r2SCAN meta-GGA gives InAl3As4 [P2/m] (at 2.5 GPa) a unit-cell parameter a of 6.119 Å, a lattice parameter b of 3.763 Å, a c-axis length of 6.578 Å, a D_calc of 5.432 g/cc, a mean nearest-neighbour distance of 2.603 Å and a min. As–1NN distance of 2.545 Å. DFT-LDA gives Rh [Fm-3m] (P = 6 GPa) a DOS within ~0.2 eV of EF of 1.183 states/eV per atom and an average Fermi velocity of 6.573 10⁵ m/s. PET-OMat-S (machine-learned potential) gives SnWO5 [Pm] an incompressibility of 118 GPa. GGA-PBE predicts that Sr2MgB2O6 [C2/m] (ε_biax = +0.75% in the (010) plane) has a unit-cell parameter a of 9.194 Å, a lattice parameter b of 5.175 Å, a c-axis length of 6.242 Å, a D_calc of 4.046 g/cc, a mean nearest-neighbour distance of 1.678 Å and a min. O–1NN distance of 1.384 Å. As measured, Sr2MgB2O6 (C2/m) has a = 9.046, b = 5.158, c = 6.103 Å (single crystal, 113 K, single-crystal X-ray diffraction, on the paper's own axes).